Calculated properties

trigonal AlIn3P2As2 [P3m1] (uniaxial [1-100] strain of -4.5%, laterally clamped) was studied in GFN1-xTB (tight binding), where its strain energy equals 12.55 meV atom⁻¹ and its axial stress under uniaxial loading (tensile positive) equals -2.886 GPa. monoclinic AlIn2PSb2 [Cm] (4 GPa) was studied in HSE06, where its lowest ω_opt(Γ) (< 0 if imaginary) equals 47.42 cm^-1. Within LDA, cubic PdRb2H6 [Fm-3m] (remark: doubtful) is found to have a directional harmonic mean hole mass ⟨1/mh*⟩⁻¹ of 1.808 m0. monoclinic Hf5Se [C2/m] was studied in PBEsol, where its heat of formation equals -0.22 eV atom⁻¹. Cs3AgTe [P63/m] (-1.5% uniaxial strain along [0001], other dimensions held) was studied in HSE06, where its calculated band gap Eg equals 0.00 eV. Within r2SCAN, triclinic TaLa2NaS4O2 [P1] is found to have a low-frequency dielectric constant of 25.5. Within r2SCAN, orthorhombic Pt2Nb [Immm] (-1.6% isotropic strain within the (001) plane) is found to have an atomic volume of 15.5 Å³ per atom. When unstrained Pt2Nb (Immm) is measured, the volume is 15.60 Å³/atom (diffraction). Within LDA, rhombohedral NaRbBr2 [R-3m] is found to have a calculated band gap Eg of 3.95 eV. tetragonal Pb4S2SeTe [I-4m2] was studied in HSE06, where its atomic volume equals 29.4 Å³ per atom. Within MACE-MPA-0 (machine-learned potential), RbKNaP [F-43m] is found to have an atomic volume of 28.2 Å³ per atom. tetragonal NiMoTi2 [P4/mmm] was studied in PBEsol, where its ρ0λ averaged over transport directions equals 9.210 10⁻¹⁶ Ω m², its (ρλ)_ab equals 7.809 10⁻¹⁶ Ω m², its product of resistivity and electron mean free path along the c direction equals 14.36 10⁻¹⁶ Ω m², its ν_VRH equals 0.371, its longitudinal sound speed in the polycrystalline material equals 5.748 km s⁻¹ and its vt (polycrystal) equals 2.600 km s⁻¹. BaZn2Pb3S6 [C2/m] was studied in r2SCAN, where its heat of formation equals -0.88 eV atom⁻¹. rhombohedral In3N2 [R-3m] was studied in rVV10, where its atomic volume equals 16.3 Å³ per atom. Within HSE06, tetragonal Sn2YLa [P4/mmm] is found to have a mean density of states in a window of roughly ±0.2 eV centred on EF of 0.687 states/eV per atom, a C11 of 65.48 GPa, a C12 of 74.66 GPa, a C13 of 33.51 GPa, a C33 of 111.8 GPa and a C44 of 10.08 GPa. Within PBEsol, cubic HgMg3Te4 [P-43m] (-1.5% uniaxial strain parallel to [001]) is found to have a lowest ω_opt(Γ) (< 0 if imaginary) of 29.87 cm^-1. Within r2SCAN, B4 magnesium selenide (-1% isotropic strain within the (0001) plane) (remark: without LO-TO splitting) is found to have a highest-frequency Γ mode without LO–TO splitting of 302 cm^-1. Within HISS, trigonal CV2 [P-3m1] (+2.4% uniaxial strain parallel to [11-20]) (remark: doubtful: the cells may differ in a second way, such as a distortion that only some of them made, so their differences needn't come from the stated change; without LO-TO splitting) is found to have a highest-frequency Γ mode without LO–TO splitting of 761 cm^-1. cubic Mo2TaTi [F-43m] was studied in r2SCAN, where its mean density of states in a window of roughly ±0.2 eV centred on EF equals 1.090 states/eV per atom, its average vF equals 5.235 10⁵ m/s, its GH equals 62.77 GPa, its Young's modulus (Voigt–Reuss–Hill average) equals 171.3 GPa, its C11 equals 317.6 GPa and its C12 equals 157.4 GPa. cubic PdRuAl2 [Fm-3m] (at the lattice parameters of Hf2RuPd) was studied in HSE06, where its calculated band gap Eg equals 0.00 eV. Within r2SCAN, tetragonal AgZrHf [P4/nmm] (remark: without LO-TO splitting) is found to have a highest-frequency Γ mode without LO–TO splitting of 180 cm^-1. monoclinic Sc3Cd3As3Se2S [Cm] was studied in r2SCAN, where its low-frequency dielectric constant equals 11.3. tetragonal Zn2AsBr [P-4m2] was studied in TASK, where its effective mass of electrons equals 0.19 m0. orthorhombic GeSi5 [Imm2] (4 GPa) was studied in PET-OMAD-S (machine-learned potential), where its atomic volume equals 19.5 Å³ per atom. Within PBEsol, YTi2Mn3 [P4/mmm] is found to have a C13 of 81.25 GPa, a C33 of 202.7 GPa, a C44 of 38.26 GPa, a largest atomic spin magnetic moment of 1.572 μ_B, a ν_VRH of 0.310 and a longitudinal sound speed in the polycrystalline material of 5.399 km s⁻¹.